First-principles data

1. D03 Fe3Ga in Fm-3m: PBEsol lattice constant a 5.665 Å [measured: a = 5.812 Å]
2. ZnAu2F8 in P21/c, No. 14, Hg atom occupying a Zn lattice site, 1 in every 4 substituted: HSE06 lattice constant a 5.664 Å, lattice constant b 5.834 Å, lattice constant c 11.25 Å, mean distance from the doped site to its 6 nearest neighbours 2.313 Å, change in volume per atom 2.277 %
3. AgFeS2 (silver iron disulfide) in I-42d, No. 122: r²SCAN lattice constant a 5.654 Å, lattice constant c 10.40 Å [measured: a = 5.66, c = 10.3 Å (diffraction)]
4. Zr2RuGa8 in P4/mmm, No. 123: r²SCAN lattice constant a 4.154 Å, lattice constant c 10.81 Å